Calculated properties

rev-vdW-DF2 gives NbMo3Se8 (#187) (on the lattice of NbMo3S8) an average nearest-neighbour interatomic distance of 2.517 angstrom and a mean bond length between the Se site and its 3 nearest neighbours of 2.517 angstrom.
DFT-PBE gives IrRh2Sn (#139) (+3.6% uniaxial strain along [001], other dimensions held) a theoretical band gap of 0.0 eV.
DFT (LDA) gives WRe3Se2Te6 (P3m1) (remark: doubtful) a highest spin magnetic moment among all atomic sites of 0.001 μ_B.
PW91 predicts that an ultrathin sheet of InTe has an IP of 5.5 eV.
DFT-r2SCAN predicts that LiBiPb2O6 (#123) has a heat of formation of -0.9 eV per atom.
PET-OMat-S (machine-learned potential) predicts that Ti2CoCu (P21/m) has a cell volume per atom of 14 Å3/atom.
PET-OMat-S (machine-learned potential) predicts that PtNi2CoAl2 (P4mm) has a VRH shear modulus G of 52.20 GPa, a Young's modulus (Voigt–Reuss–Hill average) of 142.2 GPa, an elastic modulus C11 of 212.8 GPa, an elastic modulus C12 of 134.5 GPa, an elastic modulus C13 of 167.4 GPa and an elastic modulus C33 of 180.4 GPa.
DFT-PBE predicts that Ca2AlTaO6 (#123) (remark: doubtful) has an average electron effective mass of 0.41 m_0.
DFT-PBEsol gives ordered Hf0.5Ti0.5Ge (#51) (+3.6% biaxial strain in the (001) plane) an average DOS within approximately ±0.2 eV of the Fermi level of 0.468 states/eV per atom and a mean biaxial stress (tension positive) of 5.394 GPa.
DFT-PBE gives YInN2 (#65) (remark: doubtful: it includes the strain energy of another functional's geometry) a heat of formation of -0.7 eV per atom.
When TiNi2Al (Fm-3m) is measured, the Debye temperature is 411 K (Heusler). DFT-PBE predicts that Heusler TiNi2Al has an elastic modulus C44 of 96.58 GPa, a VRH Poisson's ratio of 0.326, a polycrystalline longitudinal sound velocity of 6.359 km/s, an aggregate shear-wave velocity VS of 3.235 km/s and a Debye temperature derived from elastic moduli of 461.1 K.
DFT-PBE predicts that B3 LiCl has an E − E_rocksalt of -19.97 meV per atom.
PET-MAD-S 1.6 (machine-learned potential) gives NaCuSe (#129) (-2.4% uniaxial strain along [110]) a wavenumber of the lowest-lying optical phonon at the Brillouin zone centre (negative if imaginary) of 63.15 cm⁻¹.
In experiments on RhAl (Pm-3m), the melting point is 2333 K (phase-diagram study by thermal analysis). DFT-r2SCAN predicts that B2 RhAl has an elastic modulus C44 of 122.4 GPa, a melting temperature Tm of 2658 K, a VRH Poisson's ratio of 0.288, a polycrystalline longitudinal sound velocity of 6.620 km/s, an aggregate shear-wave velocity VS of 3.609 km/s and a Debye temperature derived from elastic moduli of 507.1 K.
Experiment gives Pd (phase not stated) a bulk modulus of 191.6 GPa (single crystal, 220 K, from cubic single-crystal elastic constants). DFT-PBE gives Pd (#227) a bulk modulus K of 149 GPa.
DFT-PBEsol predicts that Mn2CoAu (#123) (remark: not the ground state) has a magnetic moment of 2.2 μ_B/atom.
When unstrained MnAu2 (body-centred tetragonal, I4/mmm) is measured, the density is 15.33 g/cm³ (powder, Debye-Scherrer X-ray diffraction). When unstrained MnAu2 (I4/mmm) is measured, a = 3.37 Å. DFT-PBEsol predicts that MnAu2 (I4/mmm) (+1.5% biaxial strain in the (001) plane) has a unit-cell edge length a of 3.395 angstrom, a ρ of 15.15 g/cm^3, an average nearest-neighbour interatomic distance of 2.766 angstrom, a min. Mn–1NN distance of 2.770 angstrom and a lattice strain perpendicular to the (001) planes of -1.854 %.
DFT-PBEsol predicts that TaMo3S6Se2 (#6) (+2% biaxial strain in the (001) plane, other dimensions held) (remark: doubtful) has an average DOS within approximately ±0.4 eV of the Fermi level of 0.245 states/eV per atom.
rev-vdW-DF2 predicts that TiReS2Se2 (#187) has an average DOS within approximately ±0.2 eV of the Fermi level of 0.578 states/eV per atom.
rev-vdW-DF2 predicts that PbSiGe2 (#156) (on the lattice of SnSiGe2) has a theoretical band gap of 0.0 eV.
PBE+U predicts that Cs4Co3NiF12 (I4/mmm) has a highest spin magnetic moment among all atomic sites of 2.790 μ_B.
DFT-PBEsol predicts that Sr3HfSnO7 (#107) (+2.25% biaxial strain in the (001) plane) has a unit-cell edge length a of 4.175 angstrom, a lattice parameter c of 20.38 angstrom, a ρ of 6.281 g/cm^3, an average nearest-neighbour interatomic distance of 2.172 angstrom, a min. Sr–1NN distance of 2.362 angstrom and a longest center-to-vertex distance in the Sr coordination polyhedron of 2.952 angstrom.
MACE-MPA-0 (machine-learned potential) gives Cu2InAlO4 (P-3m1) (-1.5% uniaxial strain along [0001]) an E_strain of 2.821 meV per atom and a uniaxial stress (+ tensile, − compressive) of -4.931 GPa.
DFT-PBE gives Mn2BiI (#156) a ρ of 6.939 g/cm^3, a unit-cell edge length a of 4.278 angstrom, a lattice parameter c of 6.731 angstrom and a mean bond length between the I site and its 6 nearest neighbours of 3.159 angstrom.
PET-OMat-S (machine-learned potential) gives RbPbI2Br (#123) a bulk modulus K of 16 GPa.
Experiment gives unstrained GaAs (F-43m) a highest zone-centre phonon of 269 cm⁻¹ (far-infrared ellipsometry). bond-order (force field) predicts that GaAs (+1.5% biaxial strain in the (110) plane) (remark: without LO-TO splitting) has a highest phonon wavenumber at q = 0 (without LO–TO splitting) of 300 cm⁻¹.
PET-MAD-S 1.6 (machine-learned potential) predicts that Pb3Sn2ZnTe6 (#99) has a wavenumber of the lowest-lying optical phonon at the Brillouin zone centre (negative if imaginary) of -106.1 cm⁻¹.
DFT-PBE predicts that Ge3Si11 (#44) (-1.5% uniaxial strain along [100]) (remark: doubtful) has an average electron effective mass of 0.28 m_0.
MACE-MPA-0 (machine-learned potential) gives HfFeB (#189) an elastic modulus C44 of 142.3 GPa.
DFT-r2SCAN gives TaNbP2 (Pmmn) a cell volume per atom of 16 Å3/atom.
PET-MAD-S 1.6 (machine-learned potential) gives InGaAl8Sb10 (#8) a wavenumber of the lowest-lying optical phonon at the Brillouin zone centre (negative if imaginary) of 36.33 cm⁻¹.
PET-OMat-S (machine-learned potential) gives SnWO5 (#31) (-4.5% biaxial strain in the (010) plane) a cell volume per atom of 14 Å3/atom.